{"compound": "lead bromide (PbBr₃)", "space_group": "Fm3̄m, #225", "method": "HSE", "magnetic moment [μB/atom]": 0.00}
{"compound": "AgCuTiCl6", "space_group": "R3", "method": "HSE", "calculated energy gap [eV]": 1.95}
{"compound": "Rb2ZnBr4", "space_group": "P21/m", "method": "r2SCAN+rVV10", "volume per atom [Å³/atom]": 33.9, "measured": "Rb2ZnBr4 (Pna21): volume = 35.64 Å³/atom (diffraction)"}
{"compound": "orthorhombic NaMnO₂", "method": "r2SCAN+U", "maximum local magnetic moment [μB]": 3.31, "volume magnetization μ0M [T]": 0.00, "lowest energy among non-FM spin configurations, referenced to FM [meV per magnetic atom]": -75, "measured": "NaMnO2 (C2/m): ordered moment = 2.92 μB (for Mn, neutron powder diffraction)"}
{"compound": "iron niobium oxide (FeNbO₄)", "space_group": "F4̄3m, #216", "method": "GGA-PBE", "enthalpy of formation [eV atom⁻¹]": -2.04}
{"compound": "uranium manganese iron germanide (U₂Mn₃FeGe₄)", "space_group": "C2/m, #12", "method": "r²SCAN", "enthalpy of formation [eV atom⁻¹]": -0.35}
{"compound": "K2ZnMnF6", "space_group": "P4/mmm", "method": "r2SCAN with spin-orbit coupling in second variation", "r2SCAN orbital moment on the atom with the largest magnetic moment [μB]": 0.000}
{"compound": "copper zinc gallium sulfide (Cu₂ZnGa₂S₅)", "space_group": "C2, #5", "method": "r²SCAN", "enthalpy of formation [eV atom⁻¹]": -0.76}